Simulation summary

Ca2C [C2/m], no spin
functional: r2SCAN
atomic volume: 26.2 Å^3/atom

Y4Cu3WO12 [No. 18]
functional: r2SCAN+U
atomic volume: 12.9 Å^3/atom

Sr2Ga2Te5 [R-3m]
functional: r2SCAN
atomic volume: 35.9 Å^3/atom

ThScFe2C2 [P-4m2]
functional: r2SCAN
atomic volume: 15.5 Å^3/atom

BiCu2O2(PO4) [Pnma]
functional: r2SCAN+U
atomic volume: 11.9 Å^3/atom
measured: volume = 11.86 Å³/atom (diffraction)

CaMo4Au2 [Pmma]
functional: r2SCAN
atomic volume: 18.3 Å^3/atom

BaNiC [No. 164]
functional: r2SCAN
atomic volume: 20.1 Å^3/atom

ScMgNi5 [No. 166]
functional: r2SCAN
atomic volume: 12.8 Å^3/atom